Computed values

Formula; Space group; System; Theory; Remark; Result; experiment
tetragonal WSi2; I4/mmm; -1.2% uniaxial strain along [001]; PET-MAD-S 1.6 (machine-learned potential); without LO-TO splitting; highest phonon wavenumber at q = 0 (without LO–TO splitting) 461 cm^-1; WSi2 (I4/mmm): highest zone-centre phonon = 450 cm⁻¹ (film, Raman scattering)
CsCl-type ruthenium aluminide; -; at p = 4 GPa; revPBE; -; "density of states within about 0.2 eV of the Fermi energy 0.780 states/eV per atom; Fermi velocity averaged over the Fermi surface 5.633 10⁵ m/s"; -
Cs2AgTaS4; Fddd; +3% uniaxial strain along [001], other dimensions held; PBEsol; -; "⟨d_NN⟩ 2.630 Å; shortest bond length from Ta to its first coordination sphere 2.290 Å; maximum first-shell Ta–neighbour separation r_max 2.290 Å"; -
CdSnSiGeO7; P1; +2.4% axial strain in the [010] direction; PBEsol; -; volume per atom 12.6 Å³ per atom; -
Ga7P4Sb3; Cm; -1.5% (001) biaxial strain; LDA; -; calculated band gap 0.00 eV; -
Al13Os4; C2/m; -; PBE; -; "a 17.72 Å; b-axis lattice constant 4.241 Å; unit-cell edge length c 7.814 Å; theoretical density 6.983 g cm⁻³; ⟨d_NN⟩ 2.563 Å; cell angle beta (conventional cell) 115.8 °"; -
B1 lanthanum arsenide; -; -; PBEsol; doubtful; density of states within about 0.2 eV of the Fermi energy 0.114 states/eV per atom; -
Mn2Ir4HgGe; R-3m; +1.5% (0001) biaxial strain; PBE; -; total magnetic moment per atom 1.02 μ_B/atom; -
HfMoTi2O8; P2; -; PBEsol; -; "density of states within about 0.4 eV of the Fermi energy 0.326 states/eV per atom; maximum atom-resolved spin moment 1.180 μB"; -
Na2Au2PbGe; Cm; +4.5% (001) biaxial strain; PBE; -; "a 11.36 Å; b-axis lattice constant 4.838 Å; unit-cell edge length c 7.746 Å; theoretical density 8.063 g cm⁻³; ⟨d_NN⟩ 2.835 Å; shortest bond length from Pb to its first coordination sphere 2.914 Å"; -
VNbC2; P-6m2; -1% biaxial strain in the (0001) plane; PET-OMat-S (machine-learned potential); -; lowest ω_opt(Γ) (< 0 if imaginary) 185.5 cm^-1; -
Co3Pb2S2; R-3m; -; AM05; -; calculated band gap 0.00 eV; -
ThCr2Si2-type LaCo2P2; I4/mmm; +3% biaxial strain in (110), no Poisson relaxation; SevenNet-l3i5 (machine-learned potential); -; "strain energy 22.09 meV per atom; direction-averaged in-plane stress σ_ip (positive for tension) 6.872 GPa"; -
ordered NbAs0.25P0.75; C2; +1.5% (001) biaxial strain; PBE; -; "a 4.848 Å; b-axis lattice constant 11.67 Å; unit-cell edge length c 4.747 Å; theoretical density 6.671 g cm⁻³; ⟨d_NN⟩ 2.554 Å; shortest bond length from Nb to its first coordination sphere 2.540 Å"; -
AuGaTe2; P3m1; -; LDA; -; volume per atom 29.5 Å³ per atom; -
ScBi2FeO6; R3; -; PBE+U; doubtful; conduction-band effective mass 4.38 m0; -
indium monotelluride; -; sheet, keeping the InSe lattice; LDA; -; EA 3.85 eV; -
NbGe2Sb; P3m1; -; LDA; -; volume per atom 23.6 Å³ per atom; -
MnFePdNi5; Immm; +2.4% (010) biaxial strain; PBEsol; -; "maximum first-shell Ni–neighbour separation r_max 2.589 Å; out-of-plane strain ε_⊥ for the (010) orientation -1.461 %"; -
CrBO3; R-3c; -; PBEsol; -; volume per atom 8.5 Å³ per atom; volume = 8.59 Å³/atom (diffraction)
Sb2S3; -; sheet; optB88-vdW; -; EA 5.56 eV; -
TiSnSi2O8; P3; at p = 4.5 GPa; HSEsol; -; calculated E_g^dir 5.468 eV; -
Sn2GeSeTe2; P3m1; +3% shear deformation between [1-100] and [0001]; PBE; doubtful: the gap is so narrow that the bands may be inverted; conduction-band effective mass 0.11 m0; -
TlSe-type TlInTe2; I4/mcm; -1% biaxial strain in the (110) plane; rev-vdW-DF2; doubtful: so small a gap may close between the k-points; calculated band gap 0.03 eV; unstrained TlInTe2 (I4/mcm): band gap = 0.86 eV (indirect)